AgCuO [Cmme], at 10 GPa / PET-OMAD-S (machine-learned potential) / volume: 12 Å³/atom
Ga2AlBN4 [Pm, no. 6] / PBEsol / electron effective mass: 0.36 m_e
CdSn2Te3 [P-3m1, no. 164] / SevenNet-l3i5 (machine-learned potential) / volume: 32 Å³/atom
ordered BaZr0.5Ti0.5O3 [P4/mmm, no. 123], [100]–[001] shear strain: +1.2% / PBEsol (remark: doubtful) / hole mass (harmonic mean over directions): 1.234 m_e
ZrTi2MoSi8 [C222, no. 21], -3.6% strain along the [001] axis, no transverse cell relaxation / SevenNet-0 (machine-learned potential) / energy relative to the unstrained cell: 15.00 meV/atom / uniaxial stress, positive in tension: -9.764 GPa
In3Ga2AlAs6 [P3m1] / TPSS (remark: doubtful: it includes the strain energy of another functional's geometry) / formation energy: -0.3 eV/atom
MgIr2Ge [Fm-3m] / vdW-DF-cx / volume: 14 Å³/atom
Hf4VC5 [R-3m, no. 166] / PET-OMAD-S (machine-learned potential) (remark: without LO-TO splitting) / highest zone-center phonon: 690 cm-1
cubic K2SiF6 [Fm-3m, no. 225], ε_[001] = +1.6%, uniaxial / PBE (remark: doubtful) / lowest optical phonon at the zone centre (negative if imaginary): 27.23 cm⁻¹
MnFePtNi5 [Pmm2, no. 25] / BLYP / calculated band gap: 0.0 eV
Li2BiNbO6 [R3, no. 146] / HSE06 / calculated band gap: 2.6 eV
SrAl2ZrO6 [Imm2, no. 44] / PBEsol / calculated band gap: 3.5 eV
Zn2SSe [P3m1], P3m1 order with 12% unlike pairs / PBE+D4 (remark: doubtful: it includes the strain energy of another functional's geometry) / energy relative to the P63mc order: -0.128 meV/atom
Hf2Si4C3Ge3 [P3m1, no. 156] / LAK / density of states within about 0.4 eV of the Fermi level: 0.344 states/eV per atom
MgZn2O3 [P3m1] / HSE06@PBE / calculated band gap: 2.9 eV [experiment: MgZn2O3 (alloy, P63mc): band gap 3.99 eV (film, optical transmission)]
MnFeOS [Pm, no. 6] / PBE+U / largest spin moment on one atom: 4.428 μB